Simulation summary

Ca2MgAu2 (space group Immm) by HSE06 → bulk modulus K 49 GPa
trigonal Al₄As₃In₂Sb₃ (space group No. 156) by PBEsol → theoretical band gap 0.00 eV
trigonal CoNi₃Pd₂ (space group No. 156), at the lattice parameters of CoNi₃Cu₂ by N12 → density of states within about 0.2 eV of the Fermi energy 1.265 states/eV per atom, near-E_F spin polarization -54.99 %, largest local magnetic moment (spin contribution) 1.566 Bohr magnetons
rocksalt SeSn (space group No. 225) by r²SCAN+rVV10 → θ_D^el 256.3 K; vs lab value: SeSn (Pnma): Debye temperature 142 K (300 K, from elastic constants, derived from sound speeds along b, ultrasonic pulse-echo)
monoclinic ordered Ba₀.₂₅Ca₀.₇₅GeO₃ (space group No. 6), (100) in-plane biaxial strain of -2.4% by PET-OMat-S (machine-learned potential) (remark: doubtful) → strain-induced change in total energy 14.34 meV/atom, mean in-plane normal stress in the tension-positive convention -8.826 GPa
tetragonal ordered InAlSb₀.₅P₂.₅ (space group No. 119) by PBEsol → theoretical band gap 0.00 eV
orthorhombic BF₅Sr (space group No. 31) by SevenNet-0 (machine-learned potential) → bulk modulus K 47 GPa
tetragonal AsGaIn₂P₂ (space group No. 107) by HSE06 → density of states within about 0.2 eV of the Fermi energy 0.402 states/eV per atom
Cd2Zn2Hg2S3Se3 (space group P1), P1 order with 50% unlike pairs by r²SCAN → configurational energy (Cm ordering taken as zero) -0.891 meV/atom
monoclinic Br₅Pb₄Sb (space group No. 12), at the lattice parameters of Ba₄SbBr₅ by DD-RSH-CAM+SOC → theoretical band gap 0.55 eV
VWMoPd (space group I4mm) by HSE06 (remark: doubtful: it includes the strain energy of another functional's geometry) → formation enthalpy -0.07 eV atom⁻¹
monoclinic GeMo₃Si₅ (space group No. 5) by PBEsol → volume per atom 13.5 Å3/atom
orthorhombic LaMnO₃ (space group No. 62) by r²SCAN → volume per atom 12.0 Å3/atom; vs lab value: volume 12.12 Å³/atom (diffraction)
TiFe2Ga5 (space group I4/mmm) by PBEsol → formation enthalpy -0.27 eV atom⁻¹
tetragonal KNb₂O₆Sc (space group No. 121) by LDA → volume per atom 11.5 Å3/atom
Zn2OCl2 (space group Fddd) by HSE06 → unit-cell edge length a 6.645 Å, b-axis lattice constant 9.987 Å, lattice constant c 10.53 Å, density 4.140 g/cm³, average distance from each atom to its closest neighbor 2.172 Å, shortest Cl nearest-neighbour distance 2.438 Å
tetragonal AlIrLiNb (space group No. 111) by HSE06 → density of states within about 0.4 eV of the Fermi energy 0.129 states/eV per atom
trigonal AlNaO₈W₂ (space group No. 164), at the lattice parameters of InAlW₂O₈ by HSE06 → theoretical minimum direct energy gap 6.073 eV, median energy of optical transitions 10.38 eV
orthorhombic RhScSi (space group No. 62) by HSE06 → formation enthalpy -1.31 eV atom⁻¹
PbO (space group Amm2) by LDA (remark: doubtful: it relaxed to a cell whose proportions differ from the given one's by over 8%) → volume per atom 21.3 Å3/atom; vs lab value: PbO (P4/nmm): volume 19.64 Å³/atom (diffraction)
monoclinic Cd₂MgO₆W (space group No. 14), at the lattice parameters of Ca₂MgWO₆ by r²SCAN → median energy of optical transitions 5.935 eV
monoclinic Ba₂Cu₃FeGa₁₀ (space group No. 8), external pressure of 10 GPa by HSE06 → volume per atom 16.7 Å3/atom
PbSnO3 (space group Fd-3m), at 6 GPa by WC → density of states within about 0.4 eV of the Fermi energy 0.578 states/eV per atom
tetragonal FeMn₂NPd (space group No. 123) by MACE-MPA-0 (machine-learned potential) → formation enthalpy -0.23 eV atom⁻¹
hexagonal CsPZn (space group No. 187) by LDA → C13 12.72 GPa, C33 69.85 GPa, C44 17.16 GPa, Poisson's ratio (Hill) 0.241, polycrystalline longitudinal sound velocity 4.056 km/s, polycrystalline transverse sound velocity 2.368 km/s
tetragonal Co₂GeSi₂V (space group No. 123) by RPA@PBEsol (remark: doubtful: it includes the strain energy of another functional's geometry) → formation enthalpy -0.14 eV atom⁻¹
hexagonal AuGeLa (space group No. 186) by LDA (remark: doubtful: it includes the strain energy of another functional's geometry) → formation enthalpy -0.91 eV atom⁻¹
InGa5AsSb5 (space group P3m1) by r²SCAN0 → theoretical band gap 1.36 eV
tetragonal Al₂Nb₃ (space group No. 127), external pressure of 5 GPa by MS2 → density of states within about 0.2 eV of the Fermi energy 0.382 states/eV per atom
tetragonal CuGa₄Ni₅ (space group No. 123), (001) in-plane biaxial strain of -1.6% by PET-OMAD-S (machine-learned potential) → strain-induced change in total energy 1.287 meV/atom, mean in-plane normal stress in the tension-positive convention -0.904 GPa
RbAuF4 (space group P4/mmm) by MS0 → theoretical band gap 0.00 eV
cubic Al₂Ni (space group No. 225) by r²SCAN → bulk modulus K 122 GPa